| Formula | Space group | Case | Functional | Result | experiment |
|---|---|---|---|---|---|
| Fe11ZnO16 | P-4m2 | - | PBE+U | net magnetic moment μ 1.86 μB/atom | Zn0.25Fe2.75O4 (alloy, Fd-3m): saturation moment per atom 0.6462 μB (nanostructure, 5 K, magnetometry) |
| IrPtNi2Si4 | Pm | uniaxial [001] strain of +1% | r2SCAN meta-GGA | volume 13.5 A^3/atom | - |